Calculated properties

PBEsol gives LaY4Ag (space group P4/mmm) a volume of 29 Å³/atom.

r²SCAN+rVV10 gives YSn3Sb4 (space group Pm-3m) (remark: doubtful: it includes the strain energy of another functional's geometry) an energy of mixing from SnSb and YSb in the Fm-3m structure of 96.54 meV/atom.

PBEsol gives FeO (iron(II) oxide) (space group Cmcm, orthorhombic) a density of 5.539 g/cm³, a lattice constant a of 3.443 Å, a lattice constant b of 5.968 Å and a lattice constant c of 4.192 Å. In experiments on FeO (cubic, Fm-3m), the density is 5700 kg/m³ (298 K).

HSE06 gives zircon scandium vanadate a formation energy of -3.0 eV/atom.

HSE06 predicts that ReTa4 (space group R-3m, rhombohedral) has a lowest optical phonon at the zone centre (negative if imaginary) of 142.7 cm⁻¹.

HSE06 gives Ti3WTa2 (space group Amm2, orthorhombic) (using the Ta2WMo3 cell parameters) a computed band gap of 0.0 eV.

HSE06 predicts that SnO2 (tin dioxide) (space group Pnma, orthorhombic) has a computed band gap of 2.8 eV. In the lab, SnO2 (rutile, P42/mnm) shows a band gap of 3.8 eV (powder, UV-vis-NIR diffuse reflectance).

GW (G0W0@HSE06) gives AlAgSTe (space group I2_12_12_1, orthorhombic) (using the AgGaSTe cell parameters) a computed smallest direct gap of 2.403 eV.

MACE-MPA-0 (machine-learned potential) predicts that Zn2InGa3O8 (space group R-3m) has an elastic constant C44 of 61.50 GPa, a Poisson's ratio (Hill average) of 0.310, a longitudinal speed of sound in a polycrystal of 6.435 km/s, a transverse speed of sound in a polycrystal of 3.375 km/s and an elastic Debye temperature of 499.2 K.

PET-OMAD-S+D3(BJ) (machine-learned potential) predicts that Zr2HfS2Se4 (space group P3m1, trigonal) (-1.5% equibiaxial strain in (0001)) has an energy relative to the unstrained cell of 4.102 meV/atom and a mean in-plane stress, positive in tension of -2.027 GPa.

PBEsol predicts that La5TiAl2C2 (space group I4/mmm) has a bulk modulus of 69 GPa.

LDA gives Mg2Be2Se3Te (space group R3m, rhombohedral) (+1% strain applied along the [1-100] axis) an energy relative to the unstrained cell of 0.456 meV/atom and a uniaxial stress, positive in tension of 0.671 GPa.

r2SCAN gives Ga3Cu2 (space group P-3m1, trigonal) (+2.25% strain applied along the [0001] axis) a lattice constant a of 4.128 Å, a lattice constant c of 5.106 Å, a density of 7.410 g/cm³, a mean distance to the nearest neighbour of 2.499 Å, a shortest distance from Cu to its first shell of neighbours of 2.498 Å and a longest distance from Cu to its first shell of neighbours of 2.835 Å.

SevenNet-0 (machine-learned potential) gives Ag3SeF (space group R3, rhombohedral) a lowest optical phonon at the zone centre (negative if imaginary) of 49.81 cm⁻¹.

r²SCAN+D3(BJ)-ATM gives HgAgPO4 (space group Pc, monoclinic) a mean electronic relative permittivity of 3.567 and a long-wavelength refractive index (mean over directions) of 1.889.

r2SCAN gives AlB2N3 (space group I-4m2, tetragonal) (at a pressure of 3 GPa) a lowest optical phonon at the zone centre (negative if imaginary) of 344.9 cm⁻¹, a mean lattice thermal conductivity at 300 K of 196.0 W/(m K), a lattice thermal conductivity across the c axis at 300 K of 226.4 W/(m K) and a mean lattice thermal conductivity at 300 K with a single isotope of each element of 211.1 W/(m K).